DFT results

Calculations on As3 Cd3 Cs1 Ge1 Hg3 Se12 (space group R3, rhombohedral) (temperature: 300) with Boltzmann equation in r2SCAN+rVV10 yield a directionally averaged lattice thermal conductivity κL at 300 K from the r2SCAN phonon BTE of 0.52 W/m·K, a lattice contribution to the thermal conductivity along the least conducting axis at 300 K, calculated by solving the BTE with the r²SCAN functional of 0.50 W/m·K, an anisotropy factor κ_lat(max)/κ_lat(min) at T = 300 K from the BTE with the r2SCAN meta-GGA of 1.11, a r2SCAN+vdW average phonon linewidth-to-frequency ratio at 300 K of 2.7 % and a relative coherence contribution to the lattice thermal conductivity at 300 K (dispersion-corrected r2SCAN) of 21 %.

With Boltzmann equation in r2SCAN, we obtain for PdPt₃Se₄ (palladium platinum selenide) (space group P4₂/m, tetragonal) (temperature: 300) a directionally averaged lattice thermal conductivity κL at 300 K from the r2SCAN phonon BTE of 13.66 W/m·K, a lattice contribution to the thermal conductivity along the least conducting axis at 300 K, calculated by solving the BTE with the r²SCAN functional of 11.90 W/m·K, an anisotropy factor κ_lat(max)/κ_lat(min) at T = 300 K from the BTE with the r2SCAN meta-GGA of 1.22, a mean phonon Γ/ω (r2SCAN, 300 K) of 0.4 % and a Wigner coherence term as a fraction of the total lattice thermal conductivity at 300 K (r2SCAN, Boltzmann transport) of 0.82 %.

In experiments on ZnO (wurtzite, P63mc), the thermal conductivity is 0.54 W/(cm K) (300 K). Calculations on zinc blende ZnO (temperature: 300, grain: 20) with Boltzmann equation in r2SCAN yield a directionally averaged lattice thermal conductivity κL at 300 K from the r2SCAN phonon BTE of 53.01 W/m·K, a lattice contribution to the thermal conductivity along the least conducting axis at 300 K, calculated by solving the BTE with the r²SCAN functional of 53.01 W/m·K, an anisotropy factor κ_lat(max)/κ_lat(min) at T = 300 K from the BTE with the r2SCAN meta-GGA of 1.00, an average phonon linewidth-to-frequency ratio at 300 K from the Boltzmann transport equation with r2SCAN of 0.71 %, a Wigner coherence term as a fraction of the total lattice thermal conductivity at 300 K (r2SCAN, Boltzmann transport) of 0.50 % and an isotropically averaged lattice contribution to the thermal conductivity for a crystallite size of 20 nm at 300 K (DFT, r2SCAN) of 11.7 W/m·K.

With Boltzmann equation in r2SCAN+rVV10, we obtain for ordered Mg₀.₇₅Hg₀.₂₅Te (space group I-42m, tetragonal) (temperature: 300) a directionally averaged lattice thermal conductivity κL at 300 K from the r2SCAN phonon BTE of 1.90 W/m·K, a lattice contribution to the thermal conductivity along the least conducting axis at 300 K, calculated by solving the BTE with the r²SCAN functional of 1.78 W/m·K, an anisotropy factor κ_lat(max)/κ_lat(min) at T = 300 K from the BTE with the r2SCAN meta-GGA of 1.10, a r2SCAN+vdW average phonon linewidth-to-frequency ratio at 300 K of 1.9 % and a Wigner coherence term as a fraction of the total lattice thermal conductivity at 300 K (r2SCAN, Boltzmann transport) of 4.12 %.

Calculations on PtTiO₄ (platinum titanium oxide) (space group I4₁md, tetragonal) (temperature: 300) with Boltzmann equation in r2SCAN yield a directionally averaged lattice thermal conductivity κL at 300 K from the r2SCAN phonon BTE of 14.92 W/m·K, a lattice contribution to the thermal conductivity along the least conducting axis at 300 K, calculated by solving the BTE with the r²SCAN functional of 14.12 W/m·K, an anisotropy factor κ_lat(max)/κ_lat(min) at T = 300 K from the BTE with the r2SCAN meta-GGA of 1.17, an average phonon linewidth-to-frequency ratio at 300 K from the Boltzmann transport equation with r2SCAN of 1.47 % and a Wigner coherence term as a fraction of the total lattice thermal conductivity at 300 K (r2SCAN, Boltzmann transport) of 3.51 %.

Calculations on Ga4 Rb4 Sb12 Sn1 Zn6 (space group I-43m, cubic) (temperature: 300) with Boltzmann equation in r2SCAN yield a directionally averaged lattice thermal conductivity κL at 300 K from the r2SCAN phonon BTE of 2.12 W/m·K, a lattice contribution to the thermal conductivity along the least conducting axis at 300 K, calculated by solving the BTE with the r²SCAN functional of 2.12 W/m·K, an anisotropy factor κ_lat(max)/κ_lat(min) at T = 300 K from the BTE with the r2SCAN meta-GGA of 1.00, an average phonon linewidth-to-frequency ratio at 300 K from the Boltzmann transport equation with r2SCAN of 1.28 % and a Wigner coherence term as a fraction of the total lattice thermal conductivity at 300 K (r2SCAN, Boltzmann transport) of 7.95 %.

With Boltzmann equation in r2SCAN+rVV10, we obtain for MgCd₂Sb₂ (magnesium cadmium antimonide) (space group I4₁/acd, tetragonal) (temperature: 300) a directionally averaged lattice thermal conductivity κL at 300 K from the r2SCAN phonon BTE of 0.56 W/m·K, a lattice contribution to the thermal conductivity along the least conducting axis at 300 K, calculated by solving the BTE with the r²SCAN functional of 0.50 W/m·K, an anisotropy factor κ_lat(max)/κ_lat(min) at T = 300 K from the BTE with the r2SCAN meta-GGA of 1.18, a r2SCAN+vdW average phonon linewidth-to-frequency ratio at 300 K of 5.9 % and a relative coherence contribution to the lattice thermal conductivity at 300 K (dispersion-corrected r2SCAN) of 47 %.

With Boltzmann equation in r2SCAN+rVV10, we obtain for Cs2CdSiSe4 (space group Pca21) (temperature: 300) a directionally averaged lattice thermal conductivity κL at 300 K from the r2SCAN phonon BTE of 0.33 W/m·K, a r2SCAN+vdW average phonon linewidth-to-frequency ratio at 300 K of 5.3 % and a relative coherence contribution to the lattice thermal conductivity at 300 K (dispersion-corrected r2SCAN) of 57 %.

Calculations on Tl2CaSe2 (space group R-3m) (temperature: 300) with Boltzmann equation in r2SCAN+rVV10 yield a directionally averaged lattice thermal conductivity κL at 300 K from the r2SCAN phonon BTE of 1.17 W/m·K, a lattice contribution to the thermal conductivity along the least conducting axis at 300 K, calculated by solving the BTE with the r²SCAN functional of 0.94 W/m·K, an anisotropy factor κ_lat(max)/κ_lat(min) at T = 300 K from the BTE with the r2SCAN meta-GGA of 1.37, an average phonon linewidth-to-frequency ratio at 300 K from the Boltzmann transport equation with r2SCAN of 4.15 % and a Wigner coherence term as a fraction of the total lattice thermal conductivity at 300 K (r2SCAN, Boltzmann transport) of 10.34 %.

With Boltzmann equation in r2SCAN, we obtain for Cd2Te3O8 (space group C2/c) (temperature: 300) a directionally averaged lattice thermal conductivity κL at 300 K from the r2SCAN phonon BTE of 1.32 W/m·K, a lattice contribution to the thermal conductivity along the least conducting axis at 300 K, calculated by solving the BTE with the r²SCAN functional of 0.99 W/m·K, an anisotropy factor κ_lat(max)/κ_lat(min) at T = 300 K from the BTE with the r2SCAN meta-GGA of 1.93, an average phonon linewidth-to-frequency ratio at 300 K from the Boltzmann transport equation with r2SCAN of 4.47 % and a Wigner coherence term as a fraction of the total lattice thermal conductivity at 300 K (r2SCAN, Boltzmann transport) of 25.51 %.

Calculations on YAgO₂ (yttrium silver oxide) (space group R-3m, rhombohedral) (temperature: 300) with Boltzmann equation in r2SCAN yield a directionally averaged lattice thermal conductivity κL at 300 K from the r2SCAN phonon BTE of 15.71 W/m·K, a lattice contribution to the thermal conductivity along the least conducting axis at 300 K, calculated by solving the BTE with the r²SCAN functional of 13.68 W/m·K, an anisotropy factor κ_lat(max)/κ_lat(min) at T = 300 K from the BTE with the r2SCAN meta-GGA of 1.44, an average phonon linewidth-to-frequency ratio at 300 K from the Boltzmann transport equation with r2SCAN of 2.05 % and a Wigner coherence term as a fraction of the total lattice thermal conductivity at 300 K (r2SCAN, Boltzmann transport) of 0.79 %.

With Boltzmann equation in r2SCAN, we obtain for K1 N12 Si6 Ta1 W2 (space group P-62m, hexagonal) (temperature: 300) a directionally averaged lattice thermal conductivity κL at 300 K from the r2SCAN phonon BTE of 76.03 W/m·K, a lowest directional κL at 300 K (r2SCAN) of 1.88 W/m·K, a r2SCAN anisotropy ratio (max/min) of the lattice thermal conductivity κL at 300 K of 60.1, a mean phonon Γ/ω (r2SCAN, 300 K) of 0.3 % and a Wigner coherence term as a fraction of the total lattice thermal conductivity at 300 K (r2SCAN, Boltzmann transport) of 2.02 %.

With Boltzmann equation in r2SCAN+rVV10, we obtain for ordered In₀.₅Al₀.₅Sb (space group R3m, rhombohedral) (temperature: 300) a directionally averaged lattice thermal conductivity κL at 300 K from the r2SCAN phonon BTE of 16.43 W/m·K, a lattice contribution to the thermal conductivity along the least conducting axis at 300 K, calculated by solving the BTE with the r²SCAN functional of 13.18 W/m·K, an anisotropy factor κ_lat(max)/κ_lat(min) at T = 300 K from the BTE with the r2SCAN meta-GGA of 1.37, a r2SCAN+vdW average phonon linewidth-to-frequency ratio at 300 K of 0.5 % and a Wigner coherence term as a fraction of the total lattice thermal conductivity at 300 K (r2SCAN, Boltzmann transport) of 0.21 %.

Calculations on ZnPd₃O₇ (zinc palladium oxide) (space group Pnma, orthorhombic) (temperature: 300) with Boltzmann equation in r2SCAN yield a directionally averaged lattice thermal conductivity κL at 300 K from the r2SCAN phonon BTE of 26.35 W/m·K, a mean phonon Γ/ω (r2SCAN, 300 K) of 0.6 % and a Wigner coherence term as a fraction of the total lattice thermal conductivity at 300 K (r2SCAN, Boltzmann transport) of 2.00 %.

With Boltzmann equation in r2SCAN, we obtain for LiCuTe (lithium copper telluride) (space group F-43m, cubic) (temperature: 300) a directionally averaged lattice thermal conductivity κL at 300 K from the r2SCAN phonon BTE of 5.12 W/m·K, a lattice contribution to the thermal conductivity along the least conducting axis at 300 K, calculated by solving the BTE with the r²SCAN functional of 5.12 W/m·K, an anisotropy factor κ_lat(max)/κ_lat(min) at T = 300 K from the BTE with the r2SCAN meta-GGA of 1.00, a mean phonon Γ/ω (r2SCAN, 300 K) of 2.2 % and a Wigner coherence term as a fraction of the total lattice thermal conductivity at 300 K (r2SCAN, Boltzmann transport) of 2.23 %.

With Boltzmann equation in r2SCAN, we obtain for CsZnInTe₃ (cesium zinc indium telluride) (space group C2/c, monoclinic) (temperature: 300) a directionally averaged lattice thermal conductivity κL at 300 K from the r2SCAN phonon BTE of 0.34 W/m·K, a lattice contribution to the thermal conductivity along the least conducting axis at 300 K, calculated by solving the BTE with the r²SCAN functional of 0.20 W/m·K, an anisotropy factor κ_lat(max)/κ_lat(min) at T = 300 K from the BTE with the r2SCAN meta-GGA of 2.02, a mean phonon Γ/ω (r2SCAN, 300 K) of 8.0 % and an off-diagonal share of κ_lat at 300 K with the r2SCAN meta-GGA of 43 %.

With Boltzmann equation in r2SCAN, we obtain for Al3 N3 O1 Zn1 (space group P3m1, trigonal) (temperature: 300, grain: 20) a directionally averaged lattice thermal conductivity κL at 300 K from the r2SCAN phonon BTE of 66.50 W/m·K, an average phonon linewidth-to-frequency ratio at 300 K from the Boltzmann transport equation with r2SCAN of 0.50 %, a Wigner coherence term as a fraction of the total lattice thermal conductivity at 300 K (r2SCAN, Boltzmann transport) of 0.00 % and a lattice contribution to the thermal conductivity κ_lat (300 K, 20 nm grains, r2SCAN) of 14.3 W/m·K.

Measurements on Al2SiO5 (Pnma) find a thermal conductivity of 9.11 W/(m K) (sillimanite, 298 K). Calculations on sillimanite (Al₂SiO₅) (space group Pnma, orthorhombic) (temperature: 300) with Boltzmann equation in r2SCAN yield a directionally averaged lattice thermal conductivity κL at 300 K from the r2SCAN phonon BTE of 18.59 W/m·K, a lattice contribution to the thermal conductivity along the least conducting axis at 300 K, calculated by solving the BTE with the r²SCAN functional of 13.33 W/m·K, an anisotropy factor κ_lat(max)/κ_lat(min) at T = 300 K from the BTE with the r2SCAN meta-GGA of 2.13, an average phonon linewidth-to-frequency ratio at 300 K from the Boltzmann transport equation with r2SCAN of 0.84 % and a Wigner coherence term as a fraction of the total lattice thermal conductivity at 300 K (r2SCAN, Boltzmann transport) of 4.13 %.

In the lab, MgO (Fm-3m) shows a thermal conductivity of 52 W/(m K) (300 K, handbook value). With Boltzmann equation in r2SCAN, we obtain for MgO (magnesium oxide) (space group Fm-3m, cubic) (temperature: 300, grain: 2) a directionally averaged lattice thermal conductivity κL at 300 K from the r2SCAN phonon BTE of 58.12 W/m·K, a lattice contribution to the thermal conductivity along the least conducting axis at 300 K, calculated by solving the BTE with the r²SCAN functional of 58.12 W/m·K, an anisotropy factor κ_lat(max)/κ_lat(min) at T = 300 K from the BTE with the r2SCAN meta-GGA of 1.00, an average phonon linewidth-to-frequency ratio at 300 K from the Boltzmann transport equation with r2SCAN of 0.72 %, a Wigner coherence term as a fraction of the total lattice thermal conductivity at 300 K (r2SCAN, Boltzmann transport) of 0.40 % and a κl,avg at T = 300 K and grain size d = 2 nm from r²SCAN Boltzmann transport calculations of 4.98 W/m·K.

With Boltzmann equation in r2SCAN, we obtain for Se4 Si1 V2 (space group Pnma, orthorhombic) (temperature: 300) (remark: without scattering by spins) a directionally averaged lattice thermal conductivity κL at 300 K from the r2SCAN phonon BTE of 7.60 W/m·K, a lattice contribution to the thermal conductivity along the least conducting axis at 300 K, calculated by solving the BTE with the r²SCAN functional of 5.88 W/m·K and an anisotropy factor κ_lat(max)/κ_lat(min) at T = 300 K from the BTE with the r2SCAN meta-GGA of 1.66.

Calculations on B2 Hf1 Mg1 O6 (space group R-3, rhombohedral) (temperature: 300) with Boltzmann equation in r2SCAN yield a directionally averaged lattice thermal conductivity κL at 300 K from the r2SCAN phonon BTE of 9.22 W/m·K, a lattice contribution to the thermal conductivity along the least conducting axis at 300 K, calculated by solving the BTE with the r²SCAN functional of 7.79 W/m·K, an anisotropy factor κ_lat(max)/κ_lat(min) at T = 300 K from the BTE with the r2SCAN meta-GGA of 1.27, an average phonon linewidth-to-frequency ratio at 300 K from the Boltzmann transport equation with r2SCAN of 1.22 % and a Wigner coherence term as a fraction of the total lattice thermal conductivity at 300 K (r2SCAN, Boltzmann transport) of 2.95 %.

Calculations on Tm₂SnS₅ (thulium tin sulfide) (space group Imm2, orthorhombic) (temperature: 300) with Boltzmann equation in r2SCAN yield a directionally averaged lattice thermal conductivity κL at 300 K from the r2SCAN phonon BTE of 4.60 W/m·K, a lowest directional κL at 300 K (r2SCAN) of 2.20 W/m·K, a r2SCAN anisotropy ratio (max/min) of the lattice thermal conductivity κL at 300 K of 3.5, a mean phonon Γ/ω (r2SCAN, 300 K) of 1.7 % and a Wigner coherence term as a fraction of the total lattice thermal conductivity at 300 K (r2SCAN, Boltzmann transport) of 2.12 %.

With Boltzmann equation in r2SCAN+rVV10, we obtain for LiAuGa₂Te₄ (lithium gold gallium telluride) (space group I-42m, tetragonal) (temperature: 300) a directionally averaged lattice thermal conductivity κL at 300 K from the r2SCAN phonon BTE of 0.83 W/m·K, a lattice contribution to the thermal conductivity along the least conducting axis at 300 K, calculated by solving the BTE with the r²SCAN functional of 0.46 W/m·K, an anisotropy factor κ_lat(max)/κ_lat(min) at T = 300 K from the BTE with the r2SCAN meta-GGA of 2.23, an average phonon linewidth-to-frequency ratio at 300 K from the Boltzmann transport equation with r2SCAN of 5.75 % and a Wigner coherence term as a fraction of the total lattice thermal conductivity at 300 K (r2SCAN, Boltzmann transport) of 13.30 %.

With Boltzmann equation in r2SCAN, we obtain for AgCuAl2Se4 (space group I-42m) a directionally averaged lattice thermal conductivity κL at 300 K from the r2SCAN phonon BTE of 2.26 W/m·K, a lattice contribution to the thermal conductivity along the least conducting axis at 300 K, calculated by solving the BTE with the r²SCAN functional of 1.64 W/m·K, an anisotropy factor κ_lat(max)/κ_lat(min) at T = 300 K from the BTE with the r2SCAN meta-GGA of 1.57, an average phonon linewidth-to-frequency ratio at 300 K from the Boltzmann transport equation with r2SCAN of 3.10 % and a Wigner coherence term as a fraction of the total lattice thermal conductivity at 300 K (r2SCAN, Boltzmann transport) of 5.00 %.

Calculations on SrCaPbSe₃ (strontium calcium lead selenide) (space group I4mm, tetragonal) (temperature: 300) with Boltzmann equation in r2SCAN+rVV10 yield a directionally averaged lattice thermal conductivity κL at 300 K from the r2SCAN phonon BTE of 3.27 W/m·K, a lattice contribution to the thermal conductivity along the least conducting axis at 300 K, calculated by solving the BTE with the r²SCAN functional of 1.90 W/m·K, an anisotropy factor κ_lat(max)/κ_lat(min) at T = 300 K from the BTE with the r2SCAN meta-GGA of 2.08, an average phonon linewidth-to-frequency ratio at 300 K from the Boltzmann transport equation with r2SCAN of 2.69 % and a Wigner coherence term as a fraction of the total lattice thermal conductivity at 300 K (r2SCAN, Boltzmann transport) of 5.40 %.

Calculations on SmIn₂Ga₃O₉ (samarium indium gallium oxide) (space group P6₃cm, hexagonal) (temperature: 300) with Boltzmann equation in r2SCAN yield a directionally averaged lattice thermal conductivity κL at 300 K from the r2SCAN phonon BTE of 11.44 W/m·K, a lowest directional κL at 300 K (r2SCAN) of 10.5 W/m·K, an anisotropy factor κ_lat(max)/κ_lat(min) at T = 300 K from the BTE with the r2SCAN meta-GGA of 1.27, an average phonon linewidth-to-frequency ratio at 300 K from the Boltzmann transport equation with r2SCAN of 1.97 % and a Wigner coherence term as a fraction of the total lattice thermal conductivity at 300 K (r2SCAN, Boltzmann transport) of 5.74 %.

With Boltzmann equation in r2SCAN, we obtain for TaBO4 (space group I41/amd) (temperature: 300, grain: 1000) a directionally averaged lattice thermal conductivity κL at 300 K from the r2SCAN phonon BTE of 46.10 W/m·K, a lattice contribution to the thermal conductivity along the least conducting axis at 300 K, calculated by solving the BTE with the r²SCAN functional of 43.13 W/m·K, an anisotropy factor κ_lat(max)/κ_lat(min) at T = 300 K from the BTE with the r2SCAN meta-GGA of 1.21, an average phonon linewidth-to-frequency ratio at 300 K from the Boltzmann transport equation with r2SCAN of 0.65 %, a Wigner coherence term as a fraction of the total lattice thermal conductivity at 300 K (r2SCAN, Boltzmann transport) of 0.98 % and a κl,avg at T = 300 K and grain size d = 1000 nm from r²SCAN Boltzmann transport calculations of 35.23 W/m·K.

With Boltzmann equation in r2SCAN, we obtain for MgSe₂ (magnesium selenide) (space group Pnnm, orthorhombic) (temperature: 300) a directionally averaged lattice thermal conductivity κL at 300 K from the r2SCAN phonon BTE of 6.82 W/m·K, a lattice contribution to the thermal conductivity along the least conducting axis at 300 K, calculated by solving the BTE with the r²SCAN functional of 5.26 W/m·K, an anisotropy factor κ_lat(max)/κ_lat(min) at T = 300 K from the BTE with the r2SCAN meta-GGA of 1.69, an average phonon linewidth-to-frequency ratio at 300 K from the Boltzmann transport equation with r2SCAN of 1.64 % and a Wigner coherence term as a fraction of the total lattice thermal conductivity at 300 K (r2SCAN, Boltzmann transport) of 1.44 %.

With Boltzmann equation in r2SCAN, we obtain for Al1 O4 Sb1 (space group Cmmm, orthorhombic) (temperature: 300) a directionally averaged lattice thermal conductivity κL at 300 K from the r2SCAN phonon BTE of 43.90 W/m·K, a lattice contribution to the thermal conductivity along the least conducting axis at 300 K, calculated by solving the BTE with the r²SCAN functional of 27.69 W/m·K, an anisotropy factor κ_lat(max)/κ_lat(min) at T = 300 K from the BTE with the r2SCAN meta-GGA of 2.11, an average phonon linewidth-to-frequency ratio at 300 K from the Boltzmann transport equation with r2SCAN of 0.76 % and a Wigner coherence term as a fraction of the total lattice thermal conductivity at 300 K (r2SCAN, Boltzmann transport) of 0.62 %.

Calculations on Al2 As1 Ge1 K1 (space group P6₃mc, hexagonal) (temperature: 300) with Boltzmann equation in r2SCAN+rVV10 yield a directionally averaged lattice thermal conductivity κL at 300 K from the r2SCAN phonon BTE of 6.16 W/m·K, a lattice thermal conductivity along the least conductive direction at 300 K (dispersion-corrected r2SCAN) of 1.90 W/m·K, a r2SCAN+rVV10 anisotropy ratio (max/min) of the lattice thermal conductivity at 300 K of 4.4, a r2SCAN+vdW average phonon linewidth-to-frequency ratio at 300 K of 1.3 % and a Wigner coherence term as a fraction of the total lattice thermal conductivity at 300 K (r2SCAN, Boltzmann transport) of 1.55 %.

Calculations on CaCoN (calcium cobalt nitride) (space group P4₂/mmc, tetragonal) (temperature: 300) with Boltzmann equation in r2SCAN (remark: without scattering by spins) yield a directionally averaged lattice thermal conductivity κL at 300 K from the r2SCAN phonon BTE of 21.95 W/m·K, a lowest directional κL at 300 K (r2SCAN) of 7.50 W/m·K and a r2SCAN anisotropy ratio (max/min) of the lattice thermal conductivity κL at 300 K of 3.9.

Calculations on S2 Si1 (space group I-42d, tetragonal) (temperature: 300) with Boltzmann equation in r2SCAN yield a directionally averaged lattice thermal conductivity κL at 300 K from the r2SCAN phonon BTE of 3.75 W/m·K, a lowest directional κL at 300 K (r2SCAN) of 2.23 W/m·K, a r2SCAN anisotropy ratio (max/min) of the lattice thermal conductivity κL at 300 K of 3.1, a mean phonon Γ/ω (r2SCAN, 300 K) of 1.0 % and a Wigner coherence term as a fraction of the total lattice thermal conductivity at 300 K (r2SCAN, Boltzmann transport) of 5.61 %.